Calculated properties

monoclinic SiAs by hybrid DFT (HSE06) => calculated band gap 1.52 eV [experiment: band gap = 1.45 eV (powder, diffuse reflectance)]